compound  space group  case  method  remark  result  experimental value
Ga4Al2N3AsP2  R3, rhombohedral  (0001) biaxial strain, ε = +1.6%  DFT-r2SCAN  -  cell length a 6.169 Å; c 17.48 Å; crystal density 4.426 g cm⁻³; avg. NN distance r_NN 2.085 Å; min. Al–1NN distance 2.056 Å; maximum first-shell bond length around aluminum 2.075 Å  -
CdSnBi2  Fm-3m, cubic  at a pressure of 1.5 GPa  DFT-r2SCAN  -  cell length a 7.644 Å; crystal density 9.651 g cm⁻³; avg. NN distance r_NN 3.310 Å; min. Bi–1NN distance 3.310 Å; maximum first-shell bond length around bismuth 3.310 Å; change in cell volume -2.708 %  -
CrAu5  C2/m  -1% uniaxial strain along [001]  DFT-PBEsol  -  cell length a 4.985 Å; length of lattice vector b 8.569 Å; c 4.912 Å; crystal density 17.34 g cm⁻³; avg. NN distance r_NN 2.823 Å; min. Au–1NN distance 2.789 Å  -
MgGeAs2  I-42d, tetragonal  -  DFT-HSE06  -  cell length a 5.955 Å; c 11.11 Å; crystal density 4.162 g cm⁻³; avg. NN distance r_NN 2.480 Å; min. As–1NN distance 2.435 Å; maximum first-shell bond length around arsenic 2.614 Å  -
PtGe3Ni2Si3  Amm2, orthorhombic  at a pressure of 16 GPa  DFT-r2SCAN  -  cell length a 3.606 Å; length of lattice vector b 10.28 Å; c 6.452 Å; crystal density 8.537 g cm⁻³; avg. NN distance r_NN 2.395 Å; min. Ni–1NN distance 2.338 Å  -
TaWS2Te2  P3m1  -  r2SCAN+D3(BJ)  -  cell length a 3.382 Å; c 26.65 Å; crystal density 8.609 g cm⁻³; avg. NN distance r_NN 2.579 Å; min. S–1NN distance 2.431 Å; maximum first-shell bond length around sulfur 2.460 Å  -
Ag5Au2  I4/mmm, tetragonal  -  DFT-r2SCAN  -  cell length a 2.882 Å; c 29.23 Å; crystal density 12.77 g cm⁻³; avg. NN distance r_NN 2.882 Å; min. Au–1NN distance 2.882 Å; maximum first-shell bond length around gold 2.955 Å  -
BaVNiP2  I-4m2, tetragonal  -  DFT-PBEsol  -  cell length a 3.862 Å; c 12.51 Å; crystal density 5.499 g cm⁻³; avg. NN distance r_NN 2.500 Å; min. Ba–1NN distance 3.319 Å; maximum first-shell bond length around barium 3.862 Å  -
ordered Sn0.125Ge0.625Si0.25  Pmm2, orthorhombic  -  DFT-r2SCAN  -  cell length a 4.048 Å; length of lattice vector b 8.089 Å; c 5.727 Å; crystal density 4.764 g cm⁻³; avg. NN distance r_NN 2.425 Å  -
LiSb3O4Br2  Amm2, orthorhombic  (100) biaxial strain, ε = -2%  DFT-HSE06  -  cell length a 5.351 Å; length of lattice vector b 5.230 Å; c 12.13 Å; crystal density 5.830 g cm⁻³; avg. NN distance r_NN 2.325 Å; min. Br–1NN distance 3.223 Å  -
ordered Sn1.5Si0.5C  P1, triclinic  at a pressure of 5 GPa  DFT-r2SCAN  -  cell length a 3.685 Å; length of lattice vector b 5.485 Å; c 6.347 Å; crystal density 6.131 g cm⁻³; avg. NN distance r_NN 1.939 Å; average distance from the Sn site to its first coordination shell 2.251 Å  -
WTiIr2O8  Cmm2  -  DFT-r2SCAN  -  cell length a 6.632 Å; length of lattice vector b 6.720 Å; c 5.915 Å; crystal density 9.374 g cm⁻³; avg. NN distance r_NN 1.929 Å; min. O–1NN distance 1.866 Å  -
TiMoN2  P63/mmc, hexagonal  -  DFT-r2SCAN  -  cell length a 2.862 Å; c 11.11 Å; crystal density 7.239 g cm⁻³; avg. NN distance r_NN 2.156 Å; min. N–1NN distance 2.152 Å; maximum first-shell bond length around nitrogen 2.165 Å  -
NiPtO4  P-3m1  -3% uniaxial strain along [0001]  r2SCAN+rVV10  -  cell length a 2.971 Å; c 24.39 Å; crystal density 8.491 g cm⁻³; avg. NN distance r_NN 1.958 Å; min. Pt–1NN distance 1.999 Å; maximum first-shell bond length around platinum 2.000 Å  -
Sr4Pd8Bi3Sb  Fmm2, orthorhombic  (010) biaxial strain, ε = -1.5%  DFT-r2SCAN  -  cell length a 9.382 Å; length of lattice vector b 14.57 Å; c 11.25 Å; crystal density 8.427 g cm⁻³; avg. NN distance r_NN 2.812 Å; min. Sb–1NN distance 2.705 Å  -
LuGa2Al4P7  Imm2  -  DFT-r2SCAN  -  cell length a 3.914 Å; length of lattice vector b 3.915 Å; c 39.36 Å; crystal density 3.520 g cm⁻³; avg. NN distance r_NN 2.393 Å; min. Ga–1NN distance 2.378 Å  -
RbSc5Te4Se4  Cm, monoclinic  -  DFT-r2SCAN  -  cell length a 20.79 Å; length of lattice vector b 4.037 Å; c 10.09 Å; crystal density 4.626 g cm⁻³; avg. NN distance r_NN 2.821 Å; ∠(a, c) of the conventional cell 105.5 deg  -
ordered Hf0.2Ti0.8C  R-3m, rhombohedral  -  DFT-r2SCAN  -  cell length a 3.114 Å; c 38.02 Å; crystal density 6.709 g cm⁻³; avg. NN distance r_NN 2.192 Å  -
Ni3Sn4  C2/m, monoclinic  -  DFT-r2SCAN  -  cell length a 12.19 Å; length of lattice vector b 4.060 Å; c 5.206 Å; crystal density 8.691 g cm⁻³; avg. NN distance r_NN 2.586 Å; ∠(a, c) of the conventional cell 105.1 deg  a = 12.214, b = 4.06, c = 5.219 Å (diffraction, on the paper's own axes), density = 8.65 g/cm³ (298 K)
CoPt4Fe3  I4/mmm, tetragonal  -  DFT-PBEsol  not the ground state; doubtful  cell length a 3.783 Å; c 14.86 Å; crystal density 15.72 g cm⁻³; avg. NN distance r_NN 2.648 Å  -
C6H14CuN4O12  P-1  -  r2SCAN+D3(BJ)  -  cell length a 5.245 Å; length of lattice vector b 6.651 Å; c 10.16 Å; crystal density 2.044 g cm⁻³; avg. NN distance r_NN 1.114 Å  a = 5.258, b = 6.833, c = 10.314 Å (single crystal, 148 K, single-crystal X-ray diffraction, on the paper's own axes)
Cs2FeBrF6  I4/mmm, tetragonal  +2.4% strain applied along the [110] axis  DFT-r2SCAN  -  cell length a 7.098 Å; c 8.050 Å; crystal density 4.223 g cm⁻³; avg. NN distance r_NN 2.191 Å; min. Cs–1NN distance 3.253 Å; maximum first-shell bond length around cesium 3.549 Å  -
Fe5CoPt6  Immm, orthorhombic  -  DFT-r2SCAN  -  cell length a 3.841 Å; length of lattice vector b 7.450 Å; c 11.60 Å; crystal density 15.10 g cm⁻³; avg. NN distance r_NN 2.661 Å  -
ThCr2Si2-type BaPd2As2  -  at a pressure of 3 GPa  DFT-r2SCAN  -  cell length a 4.456 Å; c 10.35 Å; crystal density 8.084 g cm⁻³; avg. NN distance r_NN 2.733 Å; min. NN distance for Pd 2.563 Å  BaPd2As2 (high-temperature form, ThCr2Si2 type, I4/mmm) at ambient pressure: a = 4.486, c = 10.315 Å